Simulation summary

NbNiSi2 in P4/nmm | DFT (PBEsol) | density of states within about 0.4 eV of the Fermi energy: 0.583 states/eV per atom | DOS spin polarization near E_F: -3.12 % | max. atomic spin moment m_s: 0.138 μB
ScCr2AlO6 in R3, neutral Li interstitial, 40-atom cell, from the pure elements | hybrid DFT (HSE06) (remark: doubtful: it includes the strain energy of another functional's geometry) | defect formation energy: 0.60 eV
Heusler ZrCo2Al, (110) slab, 10.6 Å thin film | EAM (force field) | surface energy σ: 1.70 J/m^2
FeCo5, (010) film, thickness ≈ 10 Å, Ni substituted for the outermost Co | DFT (r2SCAN) | density of states within about 0.2 eV of the Fermi energy: 0.859 states/eV per atom | DOS spin polarization near E_F: -74.23 % | max. atomic spin moment m_s: 3.026 μB
Hf2NiZnN in P4/nmm | MACE-MPA-0 (machine-learned potential) | elastic tensor component C44: 96.25 GPa | polycrystalline Poisson's ratio ν (Hill average): 0.296 | polycrystalline longitudinal elastic wave velocity v_l: 4.686 km/s | transverse sound velocity v_t of the polycrystalline aggregate: 2.524 km/s | Debye characteristic temperature from elastic data: 348.7 K
BaSrAgCuO4 in Pmmm | DFT (r2SCAN) | density of states within about 0.4 eV of the Fermi energy: 0.170 states/eV per atom
palmierite-type barium orthovanadate | hybrid DFT (HSE06) | theoretical largest eigenvalue gap in the neighborhood of the Fermi level: 5.442 eV | theoretical gap between the highest occupied and lowest unoccupied levels: 5.442 eV; vs observed: optical gap = 3.57 eV (powder, diffuse reflectance edge)
copper trifluoride (CuF3) in Im-3, Pt dopant on a Cu site, 1 of 8 replaced | r2SCAN+D3(BJ) (remark: doubtful) | ΔE_sub: -0.65 eV
Ti2Co3Ni in R-3m, Zr dopant on a Ti site, 1 of 8 replaced | DFT (r2SCAN) (remark: doubtful: the cells may be in different spin or electronic states, so their differences needn't come from the stated change) | density of states within about 0.4 eV of the Fermi energy: 0.939 states/eV per atom
LaPt4CuGa2 in R-3m, (11-20) slab, 6.4 Å thin film | BEEF-vdW (remark: doubtful: it includes the strain energy of another functional's geometry) | surface energy σ: 1.16 J/m^2
Mg3Rh2NiIn3 in P-62m | r2SCAN+rVV10 | cell volume per atom: 17.2 Å^3/atom
YbCu2Si2 in I4/mmm, (100) slab, 3.9 Å thin film | HISS | work function Φ: 4.04 eV